PET-OMat-S (machine-learned potential) predicts that Ta$_4$CoP in P4/mcc has a V/N of 15.6 Å^3/atom.

r2SCAN meta-GGA gives Hf3Zr2MnGaSb2 in Amm2 (spins alternating (001) planes) a net spin moment of 0.00 μB per atom.

DFT-LDA predicts that Cu9In2Ge in P4/mmm has a V/N of 12.7 Å^3/atom.

LDA (VWN) predicts that Ta$_2$SnS$_4$Se$_2$ in P3m1 has a DOS within ~0.2 eV of E$_F$ of 0.713 states/eV per atom.

As measured, Mn3Pt (Pm-3m) has a volume of 14.08 Å³/atom (diffraction). MACE-MPA-0 (machine-learned potential) predicts that Mn$_3$Pt in P$\bar{4}$m2 (remark: doubtful) has a V/N of 13.5 Å^3/atom.

HISS gives TiMoReS$_6$ in P3m1 (on the lattice of TiMoReSe6) (remark: doubtful) a max. atomic spin moment m$_s$ of 0.032 Bohr magnetons.

r2SCAN meta-GGA predicts that Ba$_2$SrI$_6$ in P$\bar{6}$2m (+1.6% uniaxial strain along [11-20]) has a V/N of 41.2 Å^3/atom.

As measured, MnBr2 (trigonal, P-3m1) has an ordered moment of 5 μB (for Mn, 1.35 K). HSE06 hybrid DFT predicts that MnBr$_2$ in C2/m has a max. atomic spin moment m$_s$ of 4.665 Bohr magnetons.

r2SCAN meta-GGA gives La$_3$Rh$_2$CdGa$_2$ in Amm2 (remark: without LO-TO splitting) a maximum zone-center phonon frequency (no LO-TO splitting) of 180 cm^-1.

GAM gives Hg$_2$GeTe$_4$ in I$\bar{4}$ an E$_f$ of -0.05 eV per atom.

SevenNet-0 (machine-learned potential) gives CsCl-type CaHg a polycrystalline longitudinal elastic wave velocity v$_l$ of 2.769 km s⁻¹, a transverse acoustic velocity v$_T$ in polycrystalline form of 1.390 km s⁻¹ and an elastic Debye temperature θ$_D$ of 153.6 K.

r2SCAN+D3(BJ) predicts that Hf$_2$Zr$_2$S$_5$Se$_3$ in Pm has an E$_f$ of -1.76 eV per atom.

rVV10 predicts that C$_6$H$_6$Br$_2$N$_2$O in P$\bar{1}$ has a V/N of 11.8 Å^3/atom.

r2SCAN meta-GGA gives CsUO3Br in P21/m (+3% uniaxial strain along [010]) (remark: without LO-TO splitting) a maximum zone-center phonon frequency (no LO-TO splitting) of 845 cm^-1.

r2SCAN meta-GGA gives GaBPAs in R3m (+2.4% biaxial strain in the (0001) plane) a lowest zone-centre optic mode frequency (negative when imaginary) of 112.8 cm^-1.

DFT (PBEsol) gives Mn$_3$Pt$_4$Ni$_4$ in Immm (-2.25% biaxial strain in the (001) plane) (remark: not the ground state) a first-shell Mn bond distance (max.) of 2.859 angstrom and a strain component in the direction normal to (001) of 2.021 %.

DFT-LDA gives Na$_2$Ga$_2$SeTe$_3$ in Fmm2 (remark: doubtful: the gap is so narrow that the bands may be inverted) a hole effective mass (harmonic mean over directions) of 0.472 m_0.

RPA@r2SCAN gives Co$_2$N in P$\bar{3}$1m an E$_f$ of 0.24 eV per atom.

r2SCAN meta-GGA predicts that Ca$_2$LaBiO$_6$ in C2/m has a bulk modulus B$_0$ of 122 GPa.

r2SCAN meta-GGA predicts that SnGe$_2$STe$_2$ in P$\bar{3}$m1 (at 3 GPa) has a calculated energy gap of 0.00 eV.

DFT (PBEsol) gives Au$_2$GeSe$_3$ in Cmc2$_1$ a hole effective mass (harmonic mean over directions) of 0.677 m_0 and a relative energy E$_{rel}$ (reference: Cc structure) of 19.82 meV/atom.

HSE06 hybrid DFT gives PdMn in P4/mmm (remark: doubtful: it relaxed to a cell whose proportions differ from the given one's by over 8%) a net spin moment of 0.00 μB per atom.

r2SCAN+D3(BJ) gives HfZr$_2$S$_2$Te$_4$ in Cm (+1.2% biaxial strain in the (001) plane) a V/N of 29.0 Å^3/atom.

GAM predicts that Sc$_8$Si$_4$TeSe$_3$ in R$\bar{3}$m has a V/N of 21.0 Å^3/atom.